B20 CrGe, +1.5% uniaxial strain along [111], other dimensions held
functional: r2SCAN meta-GGA
magnetic moment: 0.99 μB per atom

NaMnAsO4 (I-4), spins parallel
functional: DD-RSH-CAM
magnetic moment: 0.71 μB per atom

MoF5 (C2/m)
functional: rev-vdW-DF2
magnetic moment: 0.17 μB per atom

Ti3TaCo4Si4 (Pmm2), on the lattice of Ti3TaCo4Al4
functional: DFT (PBEsol)
magnetic moment: 0.10 μB per atom

Mg5CoNi2O8 (P4/mmm)
functional: DFT (PBEsol)
remark: not the ground state
magnetic moment: 0.33 μB per atom

CoNi2Pd (P4/mmm), +2% biaxial strain in the (001) plane, other dimensions held
functional: DFT (PBEsol)
magnetic moment: 0.84 μB per atom

fct CoPt, -2.25% biaxial strain in the (001) plane, other dimensions held
functional: DFT-LDA
magnetic moment: 0.99 μB per atom
measured: unstrained CoPt (P4/mmm): net moment = 1.2 μB/atom

Cr3AlN2 (P63/mmc), on the lattice of Ti3AlN2
functional: MS0
magnetic moment: 1.32 μB per atom

MnPtS4 (C2/m)
functional: r²SCAN+rVV10
magnetic moment: 0.50 μB per atom

NiGe3S2Te2 (R-3m), on the lattice of SnGe3S2Te2
functional: r2SCAN meta-GGA
magnetic moment: 0.25 μB per atom

WMo2Co (R-3m)
functional: MVS
magnetic moment: 0.37 μB per atom

Mn4Pd4Ni (I4/mmm)
functional: r2SCAN meta-GGA
magnetic moment: 1.93 μB per atom

ordered Hf0.25Zr0.75CoNiIn (P-43m)
functional: PBEsol+SOC
magnetic moment: 0.20 μB per atom

HfTaNb2Ni4Si8 (I4mm), spins ferromagnetic
functional: HSEsol
magnetic moment: 0.18 μB per atom

rokühnite (H4FeO2Cl2), +3% uniaxial strain along [001]
functional: vdW-DF-cx
magnetic moment: 0.44 μB per atom
measured: unstrained H4FeO2Cl2 (C2/m): saturation moment per atom = 0.4722 μB (in a saturating field, 4 K, static-field magnetization)

CoTl2 (Fddd)
functional: BEEF-vdW
magnetic moment: 0.42 μB per atom

CoPt7 (I4/mmm), +0.8% biaxial strain in the (001) plane
functional: DFT (PBEsol)
magnetic moment: 0.45 μB per atom

LiUO3 (R-3c)
functional: r2SCAN meta-GGA
magnetic moment: 0.20 μB per atom

PbMoF6 (R-3)
functional: vdW-DF-C09
magnetic moment: 0.25 μB per atom

CrAl8 (I4/mmm)
functional: r2SCAN meta-GGA
magnetic moment: 0.34 μB per atom

CdCoAl4O8 (F-43m), on the lattice of CoCuAl4O8
functional: r²SCAN+rVV10
magnetic moment: 0.21 μB per atom

WCo2Rh (I4/mmm), at 5 GPa
functional: vdW-DF2
magnetic moment: 0.00 μB per atom

VHfTaO6 (P42nm)
functional: DFT (PBEsol)
magnetic moment: 0.22 μB per atom

Mg5Pd4Fe (P4/mmm)
functional: r²SCAN+SOC
magnetic moment: 0.28 μB per atom